Formula & Space group & Theory & Volume [Å³/atom] & lab value \\
\hline
B2 FeCo & Pm-3m, cubic & LDA & 10.5 & volume 11.66 Å³/atom (diffraction) \\